{"compound": "InGa3PSb3", "space_group": "Pmm2", "method": "HSE06", "remark": "doubtful", "calculated smallest direct gap [eV]": 0.290}
{"compound": "MgHfN2", "space_group": "P3m1", "method": "PBEsol", "calculated smallest direct gap [eV]": 3.162}
{"compound": "ramsdellite TiO2", "system": "+2.4% axial strain along [001] at fixed cross-section", "method": "HSE06", "calculated smallest direct gap [eV]": 4.249, "energy relative to the unstrained cell [meV/atom]": 2.402, "uniaxial stress, positive in tension [GPa]": 2.837, "lab value": "unstrained TiO2 (anatase, I41/amd): smallest direct gap = 3.5 eV"}
{"compound": "AgBi3S5", "space_group": "C2/m", "system": "(100) plane strained biaxially by +3%", "method": "r²SCANh", "calculated smallest direct gap [eV]": 1.139, "lab value": "unstrained AgBi3S5 (C2/m): band gap = 0.6 eV (polycrystal, 295 K, diffuse reflectance absorption edge)"}
{"compound": "SnZnSe2", "space_group": "P3m1", "system": "at a pressure of 2 GPa", "method": "PBEsol+D3(BJ)", "remark": "doubtful: the gap is so narrow that the bands may be crossed or inverted", "calculated smallest direct gap [eV]": 0.176}
{"compound": "chalcopyrite AgGaS2", "space_group": "I-42d", "system": "-1.6% biaxial strain in the (100) plane", "method": "evGW0@r²SCAN", "calculated smallest direct gap [eV]": 2.449, "lab value": "unstrained AgGaS2 (I-42d): band gap = 2.7 eV"}
{"compound": "SiH8", "space_group": "I-4m2", "method": "vdW-DF-C09", "calculated smallest direct gap [eV]": 7.029}
{"compound": "Ba2YInAg2S2Se4", "space_group": "C2/m", "system": "+0.75% uniaxial strain along [100]", "method": "mBEEF", "calculated smallest direct gap [eV]": 1.074}
{"compound": "Ca3GeO5", "space_group": "P-43m", "system": "using the Sr3GeO5 cell parameters", "method": "HSE06", "calculated smallest direct gap [eV]": 3.684}
{"compound": "ThS2", "space_group": "P4/nmm", "method": "r2SCAN", "calculated smallest direct gap [eV]": 1.121}
{"compound": "Bi4SSeTe4", "space_group": "Cm", "method": "HSE06+D3(BJ)", "calculated smallest direct gap [eV]": 1.115, "hole mass (harmonic mean over directions) [m_e]": 0.275}
{"compound": "C10H4Cl4N2O2", "space_group": "C2/c", "method": "vdW-DF-cx", "calculated smallest direct gap [eV]": 2.767}
{"compound": "Cu4Cd2SnSiS2Se6", "space_group": "Cm", "method": "HSE06", "calculated smallest direct gap [eV]": 1.227}
{"compound": "Sr4SbAsBr2", "space_group": "I-4m2", "method": "SOGGA", "calculated smallest direct gap [eV]": 0.873}
{"compound": "MgHg3S2Se2", "space_group": "Fmm2", "method": "HSE06", "calculated smallest direct gap [eV]": 0.999}
{"compound": "Sc5In2N7", "space_group": "C2/m", "system": "C2/m order with 33% unlike pairs", "method": "LDA", "calculated smallest direct gap [eV]": 0.850}
{"compound": "wolframite InNbO4", "system": "+1.6% axial strain along [100] at fixed cross-section", "method": "HSE06", "calculated smallest direct gap [eV]": 4.884}
{"compound": "CdSn4S5", "space_group": "I4/mmm", "method": "HSE06", "calculated smallest direct gap [eV]": 1.012}
{"compound": "NaLuSe2", "space_group": "R-3m", "system": "using the NaGdSe2 cell parameters", "method": "r2SCAN", "calculated smallest direct gap [eV]": 3.426}
{"compound": "C10H14MgN4O8", "space_group": "P-1", "method": "r²SCAN+D3(BJ)", "calculated smallest direct gap [eV]": 3.536}
{"compound": "In5GaAlN7", "space_group": "R3m", "system": "-1.5% uniaxial strain along [0001], other dimensions held", "method": "HSE06", "calculated smallest direct gap [eV]": 1.847}
{"compound": "Ga4Al3P2As5", "space_group": "Imm2", "system": "at a pressure of 2 GPa", "method": "HSE06", "calculated smallest direct gap [eV]": 2.067}
{"compound": "Sr3GeO", "space_group": "Pnma", "system": "+1.5% biaxial strain in the (001) plane", "method": "sX-LDA", "calculated smallest direct gap [eV]": 0.461}
{"compound": "GeTiO3", "space_group": "P4mm", "method": "HSE06", "calculated smallest direct gap [eV]": 4.083, "hole mass (harmonic mean over directions) [m_e]": 0.664}
{"compound": "C14H18Au2Cl4N2", "space_group": "C2/m", "method": "DD-RSH-CAM", "calculated smallest direct gap [eV]": 4.117}
{"compound": "C12H12N2Te2", "space_group": "P-1", "system": "at a pressure of 2 GPa", "method": "HSE06+D3", "calculated smallest direct gap [eV]": 2.067}
{"compound": "ScAl4N5", "space_group": "Immm", "method": "HSE06", "calculated smallest direct gap [eV]": 3.412, "hole mass (harmonic mean over directions) [m_e]": 0.488, "median energy of the optical transitions [eV]": 9.972, "lab value": "Sc0.20Al0.80N (wurtzite, P63mc): band gap = 5.4 eV (film, optical absorption)"}
{"compound": "La3YLu2O9", "space_group": "P3m1", "system": "(10-10) plane strained biaxially by -1%", "method": "HSE06", "calculated smallest direct gap [eV]": 5.418}
{"compound": "Bi2AlS4I", "space_group": "C2/m", "system": "(001) plane strained biaxially by +1%", "method": "PBEsol", "calculated smallest direct gap [eV]": 1.603}
{"compound": "Sr2CdPBi", "space_group": "Cmc21", "method": "HSE06", "calculated smallest direct gap [eV]": 0.841, "median energy of the optical transitions [eV]": 3.619}
{"compound": "Rb2LiAlH6", "space_group": "Fm-3m", "method": "TASK", "calculated smallest direct gap [eV]": 5.070}
{"compound": "Cd6S5Te", "space_group": "R3", "system": "under uniaxial strain of +0.5% in the [1-100] direction", "method": "HSE06", "calculated smallest direct gap [eV]": 1.885, "hole mass (harmonic mean over directions) [m_e]": 0.406, "energy relative to the unstrained cell [meV/atom]": 0.068, "uniaxial stress, positive in tension [GPa]": 0.246}